AlCl6Cs2Li [P-3m1] by DFT (PBEsol) -> Hill-averaged shear modulus GH 7.42 GPa, Hill-averaged Young's modulus 18.94 GPa, elastic tensor component C11 29.02 GPa, elastic tensor component C12 9.61 GPa
Mg2Rh2Sr [P4/mbm], (100) facet, 11.6 Å film by WC (remark: doubtful: it includes the strain energy of another functional's geometry) -> specific surface energy 1.43 J m-2
PPd2 [Cmc21] by DFT (PBEsol) -> lattice parameter a 3.232 Å, b 16.62 Å, lattice parameter c 6.347 Å, density ρ 9.502 g/cc, average distance from each atom to its closest neighbor 2.376 Å, shortest interatomic distance 2.355 Å
ScW [P4/nmm], (001) surface, 7.5 Å film by DFT (PBEsol) -> work function Φ 2.99 eV
TiRh3, (111) film, about 13 Å thick by rVV10 -> work function Φ 4.97 eV
BRh3Sn [P4/mbm], (101) facet, 10.2 Å film by HSE06 hybrid DFT -> D(E) averaged from about 0.2 eV below to about 0.2 eV above EF 0.263 states/eV per atom
InN4Sc2Y [Imma], (110) facet, 11.5 Å film by DFT (PBEsol) -> specific surface energy 1.09 J m-2
Ti6Sn2O [P-3m1] by PBEsol+DMFT -> largest long-lived d-shell local moment in the paramagnetic state 0.267 μB, largest equal-time local magnetic moment of any d shell 1.667 μB
RuSe8Ta3 [Cm], bismuth incorporated on the selenium sublattice (Bi_Se) (site 3 of 4), 1 in 16 by r2SCAN meta-GGA (remark: doubtful: it includes the strain energy of another functional's geometry) -> substitution energy 2.32 eV
Cu3La3Ni [C2/m], (100) facet, 10.0 Å film by r2SCAN meta-GGA -> work function Φ 3.08 eV
Au2Ca [Imma], neutral hydrogen in an interstitial position (H_i), 24-atom cell, Ca-rich by HSE06 hybrid DFT (remark: doubtful: it includes the strain energy of another functional's geometry) -> defect formation energy 0.43 eV
MgCoCuO4 [Imma], neutral O vacancy (3-fold site), 28-atom cell by HISS -> computed widest gap in the density of states around EF 1.586 eV, computed occupied-unoccupied gap 1.586 eV, cell spin magnetic moment 10 μB, maximum local spin moment 1.759 μB
HfOsP [P31m], As substituting for P (next to 6 Hf and 3 Os), 1 in 9 by SCAN -> D(E) averaged from about 0.4 eV below to about 0.4 eV above EF 0.418 states/eV per atom
Cr3Rh7 [C2/m], (100) facet, 13.2 Å film by MACE-MPA-0 (machine-learned potential) (remark: not the ground state) -> specific surface energy 2.34 J m-2
Al3PtRu4Ti2 [R3m], (11-20) facet, 4.3 Å film by HSE12 -> computed band gap Eg 0.00 eV
Mg2S2SeZn [Cmc21] by DFT (PBEsol) -> heat of formation -1.15 eV per atom
BaCa3Se4 [P4/mmm], (110) facet, 15.3 Å film by HSEsol -> computed band gap Eg 2.85 eV
Au3BaSi [R3m], (11-20) facet, 6.8 Å film by DFT-LDA (remark: doubtful: the cells may differ in a second way, such as a distortion that only some of them made, so their differences needn't come from the stated change) -> D(E) averaged from about 0.2 eV below to about 0.2 eV above EF 0.636 states/eV per atom
Cd3ZnS2Te2 [P3m1], (11-20) surface, 4.3 Å film by DFT (PBEsol) -> specific surface energy 0.24 J m-2
Heusler AlAu2Sc, lead incorporated on the aluminum sublattice (Pb_Al), 1 in 8 by r2SCAN meta-GGA -> D(E) averaged from about 0.4 eV below to about 0.4 eV above EF 0.367 states/eV per atom
polar orthorhombic zirconia, silver incorporated on the zirconium sublattice (Ag_Zr), 1 in 8 by HSE06 hybrid DFT -> computed widest gap in the density of states around EF 2.775 eV, computed occupied-unoccupied gap 2.267 eV, cell spin magnetic moment 1 μB, maximum local spin moment 0.496 μB [experimental value: undoped ZrO2 (phase not stated): band gap = 5.7 eV (approximate)]
NbCrN [P4/nmm] by r2SCAN meta-GGA -> lattice parameter a 3.010 Å, lattice parameter c 7.352 Å [experimental value: a = 3.029, c = 7.36 Å (powder X-ray diffraction)]
Al2CaTe4 [I422], (100) facet, 4.0 Å film by sX-LDA -> computed band gap Eg 2.32 eV
Hf5TiSi4 [P4/m] by SOGGA -> atomic volume 17.1 Å³/atom